DFT results

As measured, bulk OsSb2 (Pnnm) has a band gap of 0.2 eV. At the MS2 level, a (100)-oriented surface of OsSb$_{2}$ in #58 (11.9 Å film) shows a theoretical electronic band gap of 0.0 eV.
In the lab, bulk TaSe2 (P63/mmc) shows a band gap of 0 eV (a metal, no gap). According to PBE, a two-dimensional (2D) nanosheet of TaSe$_{2}$ in #194 (3 layers) has a theoretical electronic band gap of 0.0 eV.
At the LDA level, CrV$_{5}$Si$_{2}$ in #115 shows a theoretical electronic band gap of 0.0 eV.
According to RPBE, a (0001)-oriented surface of Ni$_{3}$Hf in #194 (8.6 Å film) has a theoretical electronic band gap of 0.0 eV.
According to WC, a film, in (0001) orientation, of Ni (about 8 Å thick, with Cu for the outermost Ni) has a theoretical electronic band gap of 0.0 eV.
According to r2SCAN, the (110) surface of half-Heusler TiPtGe in F-43m (4.2 Å film) has a theoretical electronic band gap of 0.2 eV.
When In0.5Ga0.5P (phase not stated) is measured, the band gap is 1.86 eV (lattice-matched to GaAs; varies with ordering). At the PBE0+D3(BJ) level, ordered In$_{0.5}$Ga$_{0.5}$P in #38 shows a theoretical electronic band gap of 2.5 eV.
When WSSe (P3m1) is measured, the optical gap is 1.84 eV (film, 1 layer, photoluminescence band centre). At the vdW-DF-cx level, WSSe in #8 shows a theoretical electronic band gap of 0.8 eV.
When MgCl2 (R-3m) is measured, the band gap is 9.2 eV. At the r2SCAN+rVV10 level, β-MgCl$_{2}$ shows a theoretical electronic band gap of 6.3 eV.
At the PBEsol level, Zr2TiC3 in Immm shows a theoretical electronic band gap of 0.0 eV.
At the LDA level, HfCl$_{4}$ in #13 shows a theoretical electronic band gap of 3.8 eV.
At the HSE06@PBE level, In2GaAl2As5 in Cm shows a theoretical electronic band gap of 1.3 eV.
At the PBE level, ordered AlP$_{0.5}$Sb$_{0.5}$ in #115 shows a theoretical electronic band gap of 0.7 eV.
When Mg0.5Zn0.5O (alloy) is measured, the band gap is 4.5 eV (film, metastable solid solution). At the HSE06@PBE level, the (11-20) surface of MgZnO2 in R-3m (4.5 Å film) shows a theoretical electronic band gap of 1.9 eV.
Experimentally, GaPO4 (P3121) has a band gap of 7.1 eV. According to HSE06@PBE, GaPO$_{4}$ in #82 has a theoretical electronic band gap of 6.8 eV.
At the PBE level, a (101)-oriented surface of PtRh in #123 (11.3 Å film) shows a theoretical electronic band gap of 0.0 eV.
At the HSE06@PBE level, a (010)-oriented surface of AlBN$_{2}$ in #8 (5.3 Å film) shows a theoretical electronic band gap of 3.1 eV.
In the lab, Al0.25Ga0.25In0.5P (alloy, F-43m) shows a band gap of 2.25 eV (disordered alloy, at direct-indirect crossover composition). At the HSE06@PBE level, AlGaIn2P4 in P3m1, #156 shows a theoretical electronic band gap of 1.4 eV.
At the LDA level, a (100)-oriented surface of ordered Hf$_{0.75}$Zr$_{0.25}$N in #44 (4.7 Å film) shows a theoretical electronic band gap of 0.0 eV.
At the PBE level, a (11$\bar{2}$0)-oriented surface of WHfC in #156 (7.8 Å film) shows a theoretical electronic band gap of 0.0 eV.
As measured, bulk GaN (β, F-43m) has a band gap of 3.23 eV (300 K, direct). At the PBE0@PBE level, a (110)-oriented surface of zinc blende GaN in #216 (9.5 Å film) shows a theoretical electronic band gap of 3.4 eV.
According to r2SCAN, a (100)-oriented surface of Rb$_{2}$SiBrI$_{5}$ in #107 (11.8 Å film) has a theoretical electronic band gap of 0.7 eV.
According to HSE06@PBE, the (10-10) surface of Al6SbP2As3 in P31m (6.0 Å film) has a theoretical electronic band gap of 1.5 eV.
At the PBEsol level, GaAlInSc$_{3}$N$_{6}$ in #8 shows a theoretical electronic band gap of 1.3 eV.